Formula & Space group & Case & Theory & Result & experiment \\
\hline
dolomite CaMgC$_{2}$O$_{6}$ & R$\bar{3}$, #148 & uniaxially strained by +0.8% along [11$\bar{2}$0] & DFT-HSE06 & calculated band gap E$_{g}$ 7.20 eV & - \\
1T-titanium diselenide & - & pressure: 4 GPa, input structure: P$\bar{3}$c1 & HSE06+D3(BJ) & calculated band gap E$_{g}$ 0.00 eV & TiSe2 (P-3m1) at ambient pressure: band gap 0.07 eV \\
TiW2Mn & P4/nmm & +1.2% biaxial strain in the (001) plane & MGGAC & electronic density of states near the Fermi level (within about 0.2 eV) 0.514 states/eV per atom & - \\
MgS (magnesium sulfide) & P3m1, #156 & - & DFT (LDA) & calculated band gap E$_{g}$ 3.09 eV & - \\